{"compound": "Ca3BN3", "space_group": "P4/mmm", "method": "DFT-r2SCAN", "volume [Å3/atom]": 14.6, "lab value": "volume = 14.78 Å³/atom (diffraction)"}
{"compound": "Ce3Co2Ge2 (cerium cobalt germanide)", "space_group": "Immm", "method": "DFT-r2SCAN", "volume [Å3/atom]": 21.0}
{"compound": "intermetallic LaThRu4", "space_group": "P-3m1", "method": "DFT-PBE", "volume [Å3/atom]": 18.9}
{"compound": "intermetallic BaAl3", "space_group": "Pmmm", "method": "DFT-r2SCAN", "volume [Å3/atom]": 26.2}